Computed values

* rock-salt BaSe (Fm-3m), +1.6% biaxial strain in the (001) plane: PBE V/N 38 A^3/atom; vs measured: unstrained BaSe (Fm-3m): volume = 35.94 Å³/atom (diffraction)
* La$_{2}$Sb (I4/mmm), -0.8% biaxial strain in the (001) plane: PBE V/N 33 A^3/atom; vs measured: unstrained La2Sb (I4/mmm): volume = 32.32 Å³/atom (diffraction)
* ordered NaAgSe$_{0.5}$Te$_{0.5}$ (P4mm): PET-MAD-S 1.6 (machine-learned potential) V/N 24 A^3/atom
* Hf2PtNiGe2 (P-4m2): r2SCAN V/N 18 A^3/atom
* TiNbAl$_{2}$ (Fm$\bar{3}$m): MACE-MPA-0 (machine-learned potential) V/N 17 A^3/atom
* ordered MoS$_{0.75}$Se$_{0.75}$Te$_{0.5}$ (Pm), -1% biaxial strain in the (001) plane: PET-MAD-S 1.6+D3(BJ) (machine-learned potential) V/N 20 A^3/atom
* ScTaO$_{4}$ (P$\bar{4}$m2), at 1.5 GPa: r2SCAN V/N 10 A^3/atom
* Ni$_{2}$Si (P$\bar{6}$2m), at 5 GPa: CHGNet 0.3.0 (machine-learned potential) V/N 11 A^3/atom; vs measured: Ni2Si (P63/mmc) at ambient pressure: volume = 10.51 Å³/atom (diffraction)
* Cd$_{2}$ZnS$_{3}$ (I$\bar{4}$m2): PET-MAD-S 1.6 (machine-learned potential) V/N 23 A^3/atom
* Mn$_{6}$IrPd (P$\bar{6}$m2), -1.6% uniaxial strain along [0001]: PET-OMAD-S (machine-learned potential) V/N 11 A^3/atom
* PbCaHf$_{2}$O$_{6}$ (P4/mmm), at 6 GPa: PET-MAD-S 1.6 (machine-learned potential) V/N 13 A^3/atom
* InPbTe (R$\bar{3}$m), at 3 GPa: LDA V/N 33 A^3/atom